Computed values

According to HISS, a (010)-oriented surface of Pb4SnSe2Te3 (space group C2/m, monoclinic) (thickness t = 6.7 Å) (remark: doubtful) has a work function φ of 4.23 eV.
At the PBEsol level, the (110) surface of Mg13Mn (space group C2/m) (14.2 Å film) (remark: not the ground state) shows a work function φ of 3.71 eV.
According to r2SCAN, a (100)-oriented surface of Sc4SiSe3 (space group I4/mmm, tetragonal) (thickness t = 8.1 Å) has a work function φ of 3.25 eV.
According to r2SCAN, a (100)-oriented surface of RbCuFCl2 (space group I4/mcm, tetragonal) (thickness t = 10.9 Å) has a work function φ of 6.34 eV.
According to LDA, a 2D sheet of MoTe2 (space group P21/m, monoclinic) (1-layer-thick film) has a work function φ of 4.78 eV. Experimentally, MoTe2 (1T' (monoclinic), P21/m) has a work function of 4.5 eV (film, UPS).
According to SCAN+rVV10, the (110) surface of Hf2VC3 (space group I4/mmm) (9.0 Å film) has a work function φ of 3.82 eV.
At the HISS level, a (110)-oriented slab of Ti4IrCu (~8 Å thick, outermost Cu replaced by Li) (remark: doubtful) shows a work function φ of 3.71 eV.
At the r2SCAN level, the (110) surface of TaMn4Al3 (space group P4/mmm) (8.5 Å film) shows a work function φ of 4.59 eV.
According to HSE12s, the (0001) surface of RhCu2 (space group P-3m1) (6.3 Å film) (remark: doubtful) has a work function φ of 4.70 eV.
At the r2SCAN+SOC level, the (110) surface of ScBiSe (space group P4/nmm) (8.1 Å film) shows a work function φ of 3.75 eV.
At the WC level, a (010)-oriented surface of Pd4Au3Sn2 (space group C2/m, monoclinic) (thickness t = 4.1 Å) shows a work function φ of 4.88 eV.
According to HSE06, the (100) surface of Rh4Ni5 (space group I4/mmm) (15.5 Å film) has a work function φ of 4.19 eV.
At the r2SCAN level, a (100)-oriented slab of SrScP (with a thickness of about 10 Å, orientation given in the ordered crystal's own axes) shows a work function φ of 3.19 eV.
According to HSE06, a (001)-oriented surface of SrPt4Ga2 (space group P42/mnm, tetragonal) (thickness t = 4.0 Å) has a work function φ of 3.87 eV.
At the HSE06 level, a (110)-oriented surface of CaYIr (space group F-43m, cubic) (thickness t = 16.6 Å) shows a work function φ of 2.99 eV.
At the r2SCAN level, a (001)-oriented surface of Tl2CdGeSe4 (space group I-42m, tetragonal) (thickness t = 13.4 Å) (remark: doubtful) shows a work function φ of 5.44 eV.
According to optB88-vdW, the (001) surface of Ag7Al3 (space group P-1) (14.0 Å film) has a work function φ of 4.15 eV.
At the PBEsol level, the (10-10) surface of TiCoGe (space group P63mc) (13.7 Å film) shows a work function φ of 4.81 eV.
At the HSE06 level, a (11-20)-oriented surface of Sb3Te2 (space group R-3m, rhombohedral) (thickness t = 10.5 Å) shows a work function φ of 4.85 eV.
According to PBEsol, a (110)-oriented surface of AgCuAl3 (space group I4mm, tetragonal) (thickness t = 4.0 Å) has a work function φ of 4.42 eV.
According to HISS, the (100) surface of Ca3Pd2 (space group P4/mbm) (15.4 Å film) has a work function φ of 3.01 eV.
At the r2SCAN+rVV10 level, a 2D sheet of TaSnPtS6 (space group Cm, monoclinic) (1-layer-thick film) (remark: doubtful) shows a work function φ of 5.33 eV.
According to EV93, a (101)-oriented surface of BaAl2Ge2 (space group I4/mmm, tetragonal) (thickness t = 12.1 Å) has a work function φ of 3.71 eV.
According to BEEF-vdW, a (101)-oriented surface of MgMn2Rh3 (space group P4/mmm, tetragonal) (thickness t = 11.4 Å) has a work function φ of 4.25 eV.